{"compound": "BaAuIn2Ge", "space_group": "I4mm, tetragonal", "system": "using the BaAuAl2Ge cell parameters", "method": "r²SCAN", "phonon-limited resistivity at 300 K [μΩ cm]": 17.1}
{"compound": "Ca2Os2Si2C", "space_group": "C2/m, monoclinic", "method": "PET-OMat-S (machine-learned potential)", "elastic Debye temperature [K]": 366.0}
{"compound": "pyrite TiO2", "method": "MACE-MPA-0 (machine-learned potential)", "remark": "without LO-TO splitting", "highest zone-center phonon [cm⁻¹]": 642, "measured": "TiO2 (rutile, P42/mnm): highest zone-centre phonon = 826 cm⁻¹ (Raman)"}
{"compound": "ZnAl4As4Se", "space_group": "R3m, rhombohedral", "method": "r²SCAN0", "calculated band gap [eV]": 3.04}